First-principles data

An ultrathin sheet of Ga2In2S3Se in Cm, no. 8 (1 ML) was studied in rev-vdW-DF2, where its theoretical energy band gap equals 1.80 eV.

A (110)-oriented slab of MoV2 (approx. thickness 11 Å, Ge instead of the outermost V) was studied in DFT-HSE06, where its theoretical energy band gap equals 0.00 eV.

Within DFT-r2SCAN, Cs2PoI6 in Fm-3m, no. 225 is found to have a theoretical energy band gap of 1.82 eV.

NiSr8Ba6 in R-3, no. 148 was studied in BEEF-vdW, where its theoretical energy band gap equals 0.00 eV.

Within HISS, PdNaKS2 (010) in Cmc21, no. 36 (film thickness 16.5 Å) is found to have a theoretical energy band gap of 1.77 eV.

CoAg2Ba2O2Se2 (100) in I4/mmm, no. 139 (film thickness 8.1 Å) was studied in DFT (LDA), where its theoretical energy band gap equals 0.00 eV. Experiment gives bulk CoAg2Ba2O2Se2 (I4/mmm) a band gap of 1.49 eV (optical).

Hf8Zr3TiN4 in C2/m was studied in DFT-r2SCAN, where its theoretical energy band gap equals 0.00 eV.

Within DFT (LDA), ZnMgCd2O4 in P1, no. 1 is found to have a theoretical energy band gap of 0.49 eV.